* Ca48AlGe7O64 in Fm-3m: r2SCAN volume per atom 13.8 Å³ per atom
* L12 TiZn3 in Pm-3m, no. 221, NM calculation: r2SCAN volume per atom 14.6 Å³ per atom; vs lab value: TiZn3 (Pm-3m): volume 15.20 Å³/atom (diffraction)
* Cs4RhO5 in P21/m: r2SCAN volume per atom 23.4 Å³ per atom
* Ti2V2C3 in R-3m, no. 166: r2SCAN volume per atom 10.5 Å³ per atom
* Rb2Na16Ba in R3m, no. 160: r2SCAN+rVV10 volume per atom 44.9 Å³ per atom
* DyHg2Sn in P4/mmm, no. 123: r2SCAN volume per atom 23.8 Å³ per atom
* TiW3 in Fm-3m, no. 225: PBEsol volume per atom 15.5 Å³ per atom
* tungsten telluride in Pmn21, no. 31, NM calculation: r2SCAN+D4 volume per atom 26.6 Å³ per atom